r²SCAN+rVV10 shifted to the HSE06 gap gives Tl3NdEr2S6 (C2/m) a refractive index at long wavelengths of 2.59, an electronic permittivity of 6.73, a refractive index at 589 nm of 2.78, a birefringence at long wavelengths of 0.069, a birefringence at 589 nm of 0.087 and an onset of direct absorption at 1 per μm of 3.13 eV.
r²SCAN+rVV10 shifted to the HSE06 gap gives monoclinic Rb3AcPu2Te6 (C2/m, #12) a refractive index at long wavelengths of 2.31, an electronic permittivity of 5.32, a refractive index at 589 nm of 2.52, a birefringence at long wavelengths of 0.182, a birefringence at 589 nm of 0.335 and an onset of direct absorption at 1 per μm of 2.22 eV.
r²SCAN+U shifted to the HSE06 gap gives monoclinic SrMnO3 (C2/m, #12) a refractive index at long wavelengths of 2.15, an electronic permittivity of 4.64, a refractive index at 589 nm of 2.24, a birefringence at long wavelengths of 0.269, a birefringence at 589 nm of 0.316 and a Abbe number of 19. Measurements on SrMnO3 (cubic perovskite, Pm-3m) find an electronic permittivity of 7.6 (ceramic, 300 K, infrared reflectivity above the phonon frequencies).
r²SCAN+U+rVV10 shifted to the HSE06 gap gives triclinic TlCdFe2Br8 (P1, #1) a refractive index at long wavelengths of 2.02, an electronic permittivity of 4.07, a refractive index at 589 nm of 2.15, a birefringence at long wavelengths of 0.069, a birefringence at 589 nm of 0.085 and an onset of direct absorption at 1 per μm of 1.91 eV.
r²SCAN shifted to the HSE06 gap predicts that orthorhombic BaTiS3 (Pnma, #62) has a refractive index at long wavelengths of 3.73, an electronic permittivity of 13.9, a refractive index at 589 nm of 3.87, a birefringence at long wavelengths of 0.022, a birefringence at 589 nm of 0.072 and an onset of direct absorption at 1 per μm of 0.83 eV. In the lab, BaTiS3 (P63/mmc) shows a refractive index of 2.61 (in the basal plane, polarised FTIR with ellipsometry). In the lab, BaTiS3 (hexagonal, P63cm) shows a size of the birefringence of 0.76 (single crystal, maximum value).
r²SCAN shifted to the HSE06 gap gives Gd5As2O10Cl (C2/m) a refractive index at long wavelengths of 2.03, an electronic permittivity of 4.12, a refractive index at 589 nm of 2.07, a birefringence at long wavelengths of 0.071, a birefringence at 589 nm of 0.077 and a Abbe number of 33.
r²SCAN shifted to the HSE06 gap gives monoclinic NaGdAs2O7 (C2, #5) a refractive index at long wavelengths of 1.69, an electronic permittivity of 2.87, a refractive index at 589 nm of 1.71, a birefringence at long wavelengths of 0.022, a birefringence at 589 nm of 0.022 and a Abbe number of 51.
r²SCAN+U+rVV10 shifted to the HSE06 gap gives CsNa2TiBr6 (P1) a refractive index at long wavelengths of 1.79, an electronic permittivity of 3.22, a refractive index at 589 nm of 1.84, a birefringence at long wavelengths of 0.026, a birefringence at 589 nm of 0.035 and an onset of direct absorption at 1 per μm of 2.84 eV.
r²SCAN+U+rVV10 shifted to the HSE06 gap gives monoclinic NiFe2Br8 (C2/m, #12) a refractive index at long wavelengths of 2.07, an electronic permittivity of 4.29, a refractive index at 589 nm of 2.25, a birefringence at long wavelengths of 0.176, a birefringence at 589 nm of 0.269 and a Abbe number of 5.6.
r²SCAN+U+rVV10 shifted to the HSE06 gap predicts that monoclinic K2AgFeCl6 (P2_1/c, #14) has a refractive index at long wavelengths of 2.00, an electronic permittivity of 4.02, a refractive index at 589 nm of 2.28, a birefringence at long wavelengths of 0.038, a birefringence at 589 nm of 0.057 and an onset of direct absorption at 1 per μm of 2.45 eV.
r²SCAN shifted to the HSE06 gap gives rhombohedral ThFeH6 (R-3m, #166) a refractive index at long wavelengths of 2.62, an electronic permittivity of 6.87, a refractive index at 589 nm of 2.75, a birefringence at long wavelengths of 0.045, a birefringence at 589 nm of 0.060 and a Abbe number of 16.
r²SCAN shifted to the HSE06 gap predicts that tetragonal NpTa4O12 (I4/mmm, #139) has a refractive index at long wavelengths of 2.08, an electronic permittivity of 4.32, a refractive index at 589 nm of 2.13, a birefringence at long wavelengths of 0.152, a birefringence at 589 nm of 0.165 and a Abbe number of 30.
r²SCAN+rVV10 shifted to the HSE06 gap gives monoclinic SiAsH (Pm, #6) a refractive index at long wavelengths of 2.71, an electronic permittivity of 7.37, a refractive index at 589 nm of 2.92, a birefringence at long wavelengths of 0.372, a birefringence at 589 nm of 0.446 and an onset of direct absorption at 1 per μm of 2.86 eV.
r²SCAN shifted to the HSE06 gap predicts that monoclinic RbK2AcF6 (C2/m, #12) has a refractive index at long wavelengths of 1.40, an electronic permittivity of 1.96, a refractive index at 589 nm of 1.41, a birefringence at long wavelengths of 0.006, a birefringence at 589 nm of 0.006 and a Abbe number of 90.
r²SCAN+rVV10 shifted to the HSE06 gap predicts that monoclinic C13H23BrO (P2_1, #4) has a refractive index at long wavelengths of 1.64, an electronic permittivity of 2.68, a refractive index at 589 nm of 1.65, a birefringence at long wavelengths of 0.060, a birefringence at 589 nm of 0.065 and a Abbe number of 59.
r²SCAN shifted to the HSE06 gap gives NaSr3RuO6 (R-3c) a refractive index at long wavelengths of 2.10, an electronic permittivity of 4.39, a refractive index at 589 nm of 2.22, a birefringence at long wavelengths of 0.006, a birefringence at 589 nm of 0.006 and a Abbe number of 9.0.
r²SCAN+U shifted to the HSE06 gap predicts that K2PbNiO4 (C2) has a refractive index at long wavelengths of 2.05, an electronic permittivity of 4.20, a refractive index at 589 nm of 2.30, a birefringence at long wavelengths of 0.201, a birefringence at 589 nm of 0.373 and an onset of direct absorption at 1 per μm of 1.92 eV.
r²SCAN shifted to the HSE06 gap gives orthorhombic Sr2Cu2GaAlO7 (Ima2, #46) a refractive index at long wavelengths of 2.02, an electronic permittivity of 4.06, a refractive index at 589 nm of 2.11, a birefringence at long wavelengths of 0.266, a birefringence at 589 nm of 0.366 and a Abbe number of 12.
r²SCAN+rVV10 shifted to the HSE06 gap gives Cs2GeH4 (P21/m) a refractive index at long wavelengths of 1.69, an electronic permittivity of 2.85, a refractive index at 589 nm of 1.75, a birefringence at long wavelengths of 0.054, a birefringence at 589 nm of 0.068 and a Abbe number of 14.
r²SCAN+rVV10 shifted to the HSE06 gap predicts that rhombohedral CaLaSbTe (R3m, #160) has a refractive index at long wavelengths of 3.09, an electronic permittivity of 9.53, a refractive index at 589 nm of 3.69, a birefringence at long wavelengths of 0.089, a birefringence at 589 nm of 0.085 and an onset of direct absorption at 1 per μm of 1.53 eV.
r²SCAN shifted to the HSE06 gap gives monoclinic Cs2Ti6O13 (C2/m, #12) a refractive index at long wavelengths of 2.13, an electronic permittivity of 4.56, a refractive index at 589 nm of 2.20, a birefringence at long wavelengths of 0.087, a birefringence at 589 nm of 0.091 and a Abbe number of 23.
r²SCAN+rVV10 shifted to the HSE06 gap predicts that C17H14O (P-1) has a refractive index at long wavelengths of 1.86, an electronic permittivity of 3.47, a refractive index at 589 nm of 1.96, a birefringence at long wavelengths of 0.440, a birefringence at 589 nm of 0.559 and an onset of direct absorption at 1 per μm of 2.70 eV.
r²SCAN shifted to the HSE06 gap predicts that monoclinic Mg5MnS6 (C2/m, #12) has a refractive index at long wavelengths of 2.27, an electronic permittivity of 5.17, a refractive index at 589 nm of 2.35, a birefringence at long wavelengths of 0.003, a birefringence at 589 nm of 0.005 and a Abbe number of 23.
r²SCAN shifted to the HSE06 gap + SOC predicts that cubic Cs2NaLuAt6 (Fm-3m, #225) has a refractive index at long wavelengths of 2.10, an electronic permittivity of 4.43, a refractive index at 589 nm of 2.26, a Abbe number of 7.6, an onset of direct absorption at 1 per μm of 2.87 eV and a calculated onset above band gap of 0.04 eV.
r²SCAN+U shifted to the HSE06 gap gives Co7(TeO3)4Br6 (C2/c) a refractive index at long wavelengths of 2.00, an electronic permittivity of 3.98, a refractive index at 589 nm of 2.06, a birefringence at long wavelengths of 0.075, a birefringence at 589 nm of 0.091 and a Abbe number of 22.
r²SCAN+U shifted to the HSE06 gap predicts that monoclinic Mn5O8 (C2/m, #12) has a refractive index at long wavelengths of 2.47, an electronic permittivity of 6.08, a refractive index at 589 nm of 2.69, a birefringence at long wavelengths of 0.173, a birefringence at 589 nm of 0.298 and an onset of direct absorption at 1 per μm of 2.48 eV.
r²SCAN shifted to the HSE06 gap gives α-NaNH2 a refractive index at long wavelengths of 1.53, an electronic permittivity of 2.34, a refractive index at 589 nm of 1.56, a birefringence at long wavelengths of 0.067, a birefringence at 589 nm of 0.100 and a Abbe number of 21.
r²SCAN shifted to the HSE06 gap predicts that tetragonal PtS (P4_2/m, #84) has a refractive index at long wavelengths of 3.62, an electronic permittivity of 13.1, a refractive index at 589 nm of 4.36, a birefringence at long wavelengths of 0.085, a birefringence at 589 nm of 0.423 and an onset of direct absorption at 1 per μm of 1.62 eV.
r²SCAN shifted to the HSE06 gap gives RbNaOsF6 (P312) a refractive index at long wavelengths of 1.44, an electronic permittivity of 2.08, a refractive index at 589 nm of 1.46, a birefringence at long wavelengths of 0.014, a birefringence at 589 nm of 0.022 and an onset of direct absorption at 1 per μm of 2.35 eV.
r²SCAN+rVV10 shifted to the HSE06 gap gives triclinic C22H26CdCl2N6O12 (P-1, #2) a refractive index at long wavelengths of 1.83, an electronic permittivity of 3.36, a refractive index at 589 nm of 1.93, a birefringence at long wavelengths of 0.556, a birefringence at 589 nm of 0.737 and an onset of direct absorption at 1 per μm of 3.41 eV.
r²SCAN shifted to the HSE06 gap predicts that chalcopyrite CdSiAs2 has a refractive index at long wavelengths of 3.27, an electronic permittivity of 10.7, a refractive index at 589 nm of 3.92, a birefringence at long wavelengths of 0.021, a birefringence at 589 nm of 0.002 and an onset of direct absorption at 1 per μm of 1.69 eV. In experiments on it, the electronic permittivity is 11.6 (in the basal plane).
r²SCAN shifted to the HSE06 gap gives cubic LiHfRhSn (F-43m, #216) a refractive index at long wavelengths of 3.92, an electronic permittivity of 15.4, a refractive index at 589 nm of 5.03, an onset of direct absorption at 1 per μm of 2.30 eV, a calculated onset above band gap of 0.56 eV and an onset of direct absorption at 10 per μm of 2.31 eV.